DFT results

HgZnS2 (No. 156) (at a pressure of 3 GPa) was studied in Stillinger-Weber (force field), where its volume per atom equals 21.6 Å3/atom.
Within DFT-LDA, KRbSn2O3 (R-3m) (+1.6% biaxial strain in the (0001) plane, other dimensions held) is found to have an E(ε) − E(0) of 3.244 meV per atom and an average in-plane stress (tensile positive) of 1.740 GPa.
Within MACE-MPA-0+D3(BJ) (machine-learned potential), YBiTe3 (No. 160) (biaxially strained by +1.6% in the (0001) plane) is found to have a volume per atom of 34.0 Å3/atom.
Within DFT-LDA, WMo3S8 (No. 187) is found to have a harmonic average of the effective mass of holes over crystal directions of 0.723 mₑ.
Within PET-OMat-S (machine-learned potential), Mg2Zn2S3Se (No. 156) is found to have a volume per atom of 22.5 Å3/atom.
Measurements on unstrained TiO2 (rutile, P42/mnm) find a static permittivity of 100 (ceramic). Within DFT (PBE), TiO2 (No. 154) (using the SnO2 cell parameters) is found to have a static dielectric constant ε0 of 8.5.
Ge3Si3N8 (Imm2) was studied in DFT (PBE), where its effective mass of electrons equals 0.38 mₑ.
LiBGeO4 (No. 82) (biaxially strained by -2.4% in the (001) plane) was studied in DFT (PBEsol), where its calculated min. direct gap equals 5.092 eV.
La4InSnSi4 (No. 83) (at a pressure of 1.5 GPa) was studied in DFT (PBE), where its a-axis length equals 7.491 Å, its unit-cell parameter c equals 4.442 Å, its volumetric mass density equals 6.005 g cm⁻³, its average distance from each atom to its closest neighbor equals 2.803 Å, its minimum first-shell coordination distance d_min of Sn equals 3.045 Å and its maximum distance from Sn to its first-shell neighbors equals 3.045 Å.
Measurements on Si (Fd-3m) find a longitudinal speed of sound of 8430 m/s and a transverse speed of sound of 5.5 km/s. Measurements on Si (diamond, Fd-3m) find a Poisson's ratio of 0.27 (single crystal, 300 K) and a Knoop hardness of 11.28 GPa (300 K). Within DFT-LDA, 4H-Si (P63/mmc) is found to have an elastic stiffness constant C33 of 212.4 GPa, an elastic stiffness constant C44 of 54.18 GPa, a polycrystalline Poisson's ratio ν (Hill average) of 0.226, a Vickers hardness (empirical model) of 9.830 GPa, a longitudinal acoustic velocity (polycrystalline average) of 8.775 km/s and a vt (polycrystal) of 5.224 km/s.
Within r²SCAN+rVV10, SnGeSeTe (No. 26) (biaxially strained by +2% in the (100) plane) is found to have an a-axis length of 4.091 Å, a b-axis lattice constant of 4.670 Å, a unit-cell parameter c of 12.03 Å, a volumetric mass density of 5.750 g cm⁻³, an average distance from each atom to its closest neighbor of 2.649 Å and a minimum first-shell coordination distance d_min of Se of 2.525 Å.
Within DFT (PBEsol), BeGeSb2 (No. 156) is found to have a DOS within ~0.2 eV of EF of 0.164 states/eV per atom and an average Fermi velocity of 4.941 10⁵ m/s.
RuNiAl4 (No. 166) (using the RuNiSi4 cell parameters) was studied in DFT (PBEsol), where its average distance from each atom to its closest neighbor equals 2.353 Å and its average distance from the Al site to its 10 nearest neighbors equals 2.607 Å.
Within r2SCAN meta-GGA, Sn2STe (P4/mmm) (remark: without LO-TO splitting) is found to have an ω_max(Γ) of 98 cm-1.
When ZrSi2 (Cmcm) is measured, the formation enthalpy is -159.41 kJ/mol, or -0.55073 eV/atom (298 K). Within r2SCAN meta-GGA, ZrSi2 (No. 225) is found to have an enthalpy of formation of 0.25 eV/atom.
Experiment gives Cr3Ir (Pm-3n) a volume of 12.85 Å³/atom (diffraction). Cr3Ir (Pm-3n) was studied in r2SCAN meta-GGA, where its volume per atom equals 12.2 Å3/atom.
ThFe4Al8 (No. 139) was studied in DFT (PBEsol), where its bulk elastic modulus equals 136 GPa.
Within DFT (PBEsol), TiVO4 (No. 30) (biaxially strained by -2.4% in the (100) plane) is found to have a volume per atom of 9.6 Å3/atom.
ScGaN2 (No. 123) (uniaxial [110] strain of +0.8%) was studied in DFT (PBE), where its mean ε_trans equals -0.219 %.
Within r2SCAN meta-GGA, W2Mo2Ge3Si5 (Pm) is found to have a volume per atom of 14.0 Å3/atom.
Within PBE+U, Cu2InAlO4 (No. 12) is found to have a volume per atom of 12.4 Å3/atom.
petedunnite (CaZnSi2O6) (C2/c) was studied in PBE0@PBE, where its calculated min. direct gap equals 7.390 eV.
MgMoO4 (Cmcm) was studied in DFT (PBEsol), where its volumetric mass density equals 3.898 g cm⁻³, its average distance from each atom to its closest neighbor equals 1.813 Å, its a-axis length equals 5.732 Å, its b-axis lattice constant equals 8.617 Å, its unit-cell parameter c equals 6.357 Å and its average distance from the Mo site to its 4 nearest neighbors equals 1.772 Å.
InGa3Al3N7 (No. 8) was studied in DFT (PBEsol), where its calculated min. direct gap equals 1.770 eV.
Within DFT-LDA, a freestanding sheet of CuI is found to have a lowest zone-centre optic mode frequency (negative when imaginary) of 36.62 cm-1.
Measurements on Cu2O (Pn-3m) find a volume of 12.96 Å³/atom (diffraction). Cu2O (Pn-3m) was studied in rSCAN, where its volume per atom equals 12.8 Å3/atom.
Within DFT (PBE), Mo2RuCoSi2 (No. 47) is found to have an a-axis length of 3.843 Å, a b-axis lattice constant of 4.120 Å, a unit-cell parameter c of 5.856 Å, a volumetric mass density of 7.309 g cm⁻³, an average distance from each atom to its closest neighbor of 2.427 Å and a minimum first-shell coordination distance d_min of Si of 2.385 Å.
Within DFT (PBEsol), AuAgCo2In2 (No. 187) (remark: not the ground state) is found to have a spin polarization near EF of -66.02 % and a maximum local spin moment of 1.489 μ_B.
Nb4AlC3 (P63/mmc) (at 2 GPa) was studied in DFT (PBE), where its volume per atom equals 13.0 Å3/atom.
A15 Nb3Ir (biaxially strained by +1.2% in the (001) plane) was studied in r2SCAN meta-GGA (remark: doubtful: the k-mesh, or the interpolation on it, may be too coarse), where its DOS within ~0.2 eV of EF equals 0.569 states/eV per atom.
Be3CdO4 (I-42m) (on the lattice of Be3MgO4) was studied in r2SCAN meta-GGA, where its calculated E_gap equals 4.04 eV.
Within DFT (PBEsol), Fe5Co2Pt2Ni (No. 123) (uniaxial [110] strain of +1%) is found to have a volume per atom of 12.0 Å3/atom.